Simulation summary

[r²SCAN] Pt₃Pd₄NiSi₈ (Pm), +3% uniaxial strain along [100], other dimensions held: calculated band gap = 0.00 eV
[LAK] ZrPb₂O (Cmmm), on the lattice of ZrSn2O: calculated band gap = 0.00 eV
[HSE06@PBE] spinel Zr₃N₄: calculated band gap = 1.77 eV [observed: Zr3N4 (cubic (c-Zr3N4), I-43d): band gap 1.6 eV]
[HSE06] La₃NbO₇ (Cmcm), +3% biaxial strain in the (001) plane: calculated band gap = 4.29 eV [observed: unstrained La3NbO7 (phase not stated): band gap 3.9 eV (powder)]
[PBE] Cu₂InAlSe₄ (P-3m1), +2.25% uniaxial strain along [11-20]: calculated band gap = 0.48 eV
[GW (G₀W₀@PBE)] Sc₂AlN₃ (P-3m1), +0.8% uniaxial strain along [0001]: calculated band gap = 1.37 eV
[GW (G₀W₀@PBEsol)] Al₃GaP₄ (P-43m): calculated band gap = 2.17 eV
[WC] HgAuAlO₄ (R3m): calculated band gap = 0.00 eV
[r²SCAN] K3Li3Bi2 (P-6m2): calculated band gap = 0.59 eV
[HSE06@PBE] NaSbN₂ (R-3m): calculated band gap = 2.68 eV
[r²SCAN] Li2MnN2 (P-3m1), +1.5% uniaxial strain along [1-100]: calculated band gap = 1.18 eV
[PBE] InGaAl₂O₆ (R3): calculated band gap = 3.18 eV
[r²SCAN+rVV10] Co2Pd3Si10 (I4/mmm): calculated band gap = 0.00 eV
[r²SCAN] AuBiTe2 (P3m1): calculated band gap = 0.00 eV
[r²SCAN+rVV10] MgZnO₂ (Pmn2₁): calculated band gap = 2.18 eV [observed: MgZnO2 (alloy, P63mc): band gap 4.5 eV (film)]
[WC] SrTl (Pm-3m), on the lattice of SrCd: calculated band gap = 0.00 eV
[GW (G₀W₀@PBE)] ScGaO3 (R3c): calculated band gap = 5.23 eV
[GW (G₀W₀@LDA)] HfZrO₄ (P-4m2), +2.4% uniaxial strain along [001]: calculated band gap = 6.19 eV
[HSE06@PBE] CdAl₂GeO₆ (R3), +2.25% shear strain between [1-100] and [11-20]: calculated band gap = 4.18 eV
[PBEsol] Nb₂W₂Mo (Cm): calculated band gap = 0.00 eV
[r²SCAN+D3(BJ)] SnSSe (P2/m): calculated band gap = 1.10 eV [observed: SnSSe (alloy, P-3m1): band gap 1.59 eV (nanostructure, diffuse reflectance)]
[PBEsol] VNi₃Si₄ (Pm): calculated band gap = 0.00 eV
[r²SCAN] hexagonal LiO (P6₃/mmc), +0.75% biaxial strain in the (0001) plane: calculated band gap = 2.85 eV [observed: unstrained LiO (P63/mmc): optical gap 3.0 eV (powder, 295 K, UV/Vis diffuse reflectance)]
[PBE] LaI₃ (P6₃/m): calculated band gap = 2.28 eV [observed: LaI3 (Cmcm): band gap 3.3 eV]
[LDA] ScPb₂NbO₆ (Amm2), +2% biaxial strain in the (100) plane: calculated band gap = 2.74 eV [observed: unstrained ScPb2NbO6 (alloy, Pm-3m): band gap 3.2 eV (optical absorption edge)]
[LAK] ScBN₂ (P3m1): calculated band gap = 2.64 eV
[HSE06] Sr2ZrTiO6 (Amm2), started as Amm2: calculated band gap = 4.44 eV
[rVV10] GaAlPSb (P3m1): calculated band gap = 0.00 eV
[PBE] TiAl (I41/amd): calculated band gap = 0.00 eV [observed: TiAl (P4/mmm): band gap 0 eV (metallic, no gap)]
[RPBE] RbCa₄AsO₃ (P-6m2), on the lattice of KCa4AsO3: calculated band gap = 1.58 eV
[PBE0@PBE] WMoS₂Se₂ (Cm), -0.5% biaxial strain in the (100) plane: calculated band gap = 1.92 eV [observed: WMoS2Se2 (alloy, P63/mmc): optical gap 1.74 eV (nanostructure, UV-Vis absorbance)]
[PBEsol] Ta2WMoP4 (Pmm2), +1% uniaxial strain along [100], other dimensions held: calculated band gap = 0.00 eV